Computed values

Task: estimate the r2SCAN+D3(BJ) result for hexagonal HgO (+0.75% isotropic strain within the (10-10) plane).
Answer: V/N 16.3 Å^3/atom
As measured, unstrained HgO (Imm2) has a volume of 16.13 Å³/atom (diffraction).

Task: estimate the BEEF-vdW result for U2Fe3Sn (P63/mmc) (remark: doubtful).
Answer: magnetic moment per atom 0.23 μB/atom

Q: What does DFT-HSE06 give for AgSbS<sub>2</sub> (No. 62) (+1% isotropic strain within the (010) plane)?
A: The unit-cell edge length a is 6.356 Å, the b is 3.859 Å, the c is 15.84 Å, the ρ is 5.023 g cm⁻³, the average nearest-neighbour interatomic distance is 2.497 Å and the distance from silver to the closest atom in its first coordination shell is 2.573 Å.
Experimentally, unstrained AgSbS2 (miargyrite, C2/c) has a density of 5.36 g/cm³.

Task: estimate the GW (G0W0 from PBEsol) result for RuO<sub>4</sub> (No. 15) (+2% biaxial (001) strain at constant perpendicular cell length).
Answer: calculated E<sub>g</sub>^dir 4.981 eV